Within HSE06, Ca2AsN3 in Cmc2_1 is found to have a theoretical least direct gap of 4.02 eV and a theoretical band gap with spin-orbit coupling of 3.92 eV. Within r2SCANh, NaCuBeSnS4 in I-4 is found to have a theoretical least direct gap of 2.49 eV, a density of 3.47 g/cm³ and an energy above competing phases of 75 meV/atom. Within r2SCAN+rVV10, hexagonal InN is found to have a theoretical least direct gap of 0.06 eV. In the lab, it shows a band gap of 0.7 eV (approximate). V2O5·3H2O in C2 was studied in HSE06, where its theoretical least direct gap equals 3.98 eV. Mg3Al4O9 in P-1 was studied in HSE06, where its theoretical least direct gap equals 6.80 eV, its density equals 3.60 g/cm³ and its energy above competing phases equals 28 meV/atom. Within HSE06, MgV2O6 in C2/m is found to have a theoretical least direct gap of 4.35 eV. GaAlSb2 in I-42d was studied in HSE06+D3, where its theoretical least direct gap equals 1.63 eV, its theoretical band gap with spin-orbit coupling equals 1.26 eV, its density equals 5.07 g/cm³ and its energy above competing phases equals 5 meV/atom. Within HSE06, Ca6GeO8 in Fm-3m is found to have a theoretical least direct gap of 4.38 eV. Within HSE06, Na3Al2(PO4)3 in Ia-3d is found to have a theoretical least direct gap of 7.61 eV. GeSb4Se7 in P-3m1 was studied in HSE06, where its theoretical least direct gap equals 0.26 eV and its theoretical band gap with spin-orbit coupling equals 0.14 eV. BiAlO3 in I4/m was studied in HSE06, where its theoretical least direct gap equals 3.44 eV. Ga2Te5 in I4/m was studied in HSE06, where its theoretical least direct gap equals 1.56 eV and its theoretical band gap with spin-orbit coupling equals 1.44 eV. Experiment gives Ga2Te5 (I4/m) a smallest direct gap of 1.36 eV (film, optical absorption corrected for scattering).